zircon-type DyAsO<sub>4</sub>; HSE06 (remark: doubtful); calculated energy gap 5.0 eV
LiCu<sub>4</sub>In (F-43m, cubic); vdW-DF; calculated energy gap 0.0 eV
Ni<sub>2</sub>CuAuSn<sub>8</sub> (P4/mmm, tetragonal), 2:2 superlattice; PBEsol; calculated energy gap 0.0 eV
Fe<sub>2</sub>TiSi (Fm-3m, cubic); SCAN; calculated energy gap 0.9 eV [observed: Fe2TiSi (full Heusler L2_1, Fm-3m): band gap = 0.4 eV (film, 300 K, optical absorption)]